Calculated properties

At the SevenNet-l3i5 (machine-learned potential) level, InSc2N3 (Immm, #71) (-1.2% [100] uniaxial strain) shows a mean atomic volume of 12.0 Å3/atom.

According to PET-MAD-S 1.6 (machine-learned potential), AgLa3 (P6_3/mmc, #194) (at a pressure of 3 GPa) (remark: doubtful: it relaxed to a cell whose proportions differ from the given one's by over 8%) has a mean atomic volume of 27.7 Å3/atom.

At the MACE-MPA-0 (machine-learned potential) level, Al6O (R-3m, #166) shows a mean atomic volume of 21.7 Å3/atom.

At the GGA-PBE level, Nb3HfN4 (Cm, #8) shows a mean atomic volume of 10.9 Å3/atom.

At the MACE-MPA-0 (machine-learned potential) level, Mg2GeO2S2 (Cm, #8) (biaxial ε_∥ = +2.4%, (001) plane) shows a mean atomic volume of 16.3 Å3/atom.

At the GGA-PBEsol level, Ni2Si (Pnma, #62) shows a mean atomic volume of 10.6 Å3/atom. Experiment gives it a volume of 10.87 Å³/atom (diffraction).

According to GGA-PBEsol, cubic BaTiO3 (Pm-3m) (at 3 GPa) has a mean atomic volume of 12.4 Å3/atom. In experiments on BaTiO3 (Pm-3m) at ambient pressure, the volume is 12.87 Å³/atom (diffraction).

At the GGA-PBEsol level, Ga2In4P3As3 (Cm, #8) shows a mean atomic volume of 24.9 Å3/atom.

According to GGA-PBE, theta-Al2O3 (biaxial ε_∥ = -0.8%, (001) plane) has a mean atomic volume of 9.5 Å3/atom. Experimentally, unstrained Al2O3 (C2/m) has a volume of 9.37 Å³/atom (diffraction).

At the r²SCAN level, CuAu-ordered AlGaAs2 (P-4m2) (+3% biaxial strain in the (110) plane) shows a mean atomic volume of 23.5 Å3/atom.

At the GGA-PBE level, Al3Ga3NP5 (Cm, #8) (+3% [010] uniaxial strain) shows a mean atomic volume of 19.4 Å3/atom.

At the GGA-PBEsol level, Ru2NbTi (P4/mmm, #123) shows a mean atomic volume of 14.8 Å3/atom.